Calculated properties

At the DFT-LDA level, Zr2FeNi9 (P4/mmm) shows a calculated band gap of 0.0 eV.

According to PBEsol+D3(BJ), tetragonal As3 Ga2 In4 P3 (P-4m2) (remark: doubtful: it includes the strain energy of another functional's geometry) has a heat of formation of -0.2 eV atom⁻¹.

At the r2SCAN meta-GGA level, tetragonal Al2 Co3 Si1 (P4/mmm) (ferromagnetic order) shows a density of states within about 0.4 eV of the Fermi energy of 0.314 states/eV per atom, a spin polarisation near the Fermi level of 53.01 % and a highest spin moment of any atom of 0.702 Bohr magnetons.

According to HSE06 hybrid DFT, InVO4 (Cmcm) has an a-axis lattice constant of 5.720 Å, a unit-cell parameter b of 8.582 Å, a lattice parameter c of 6.661 Å, a D_calc of 4.668 g/cm³, an average nearest-neighbor distance ⟨dNN⟩ of 1.766 Å and a shortest In–neighbor distance in the first coordination shell of 2.135 Å. Experiment gives it a = 5.733, b = 8.501, c = 6.559 Å (powder XRD, on the paper's own axes). Experiment gives InVO4 (phase not stated) a density of 4.61 g/cm³ (crystalline phase).

At the GAM level, cubic Ge1 Ru3 (Fm-3m) shows an atomic volume of 14 Å³ per atom.

At the r2SCAN+rVV10 level, monoclinic C4H4Cl2HgN2O (P21/c) (remark: doubtful) shows a harmonic average of the effective mass of holes over crystal directions of 6.059 m_0.

At the r2SCAN meta-GGA level, cubic WC (tungsten monocarbide) (Fm-3m) shows a heat of formation of 0.3 eV atom⁻¹. When WC (hexagonal, P-6m2) is measured, the formation enthalpy is -9.1 kcal/mol.

At the rSCAN level, Co3Ni (P-6m2) (-0.5% biaxial strain in the (0001) plane) shows a density of states within about 0.2 eV of the Fermi energy of 0.759 states/eV per atom, a mean carrier speed at the Fermi energy of 3.755 10⁵ m/s, a spin polarisation near the Fermi level of -66.67 %, a highest spin moment of any atom of 1.804 Bohr magnetons, an energy relative to the unstrained structure of 0.910 meV per atom and an average in-plane normal stress (+ tensile, − compressive) of -2.682 GPa.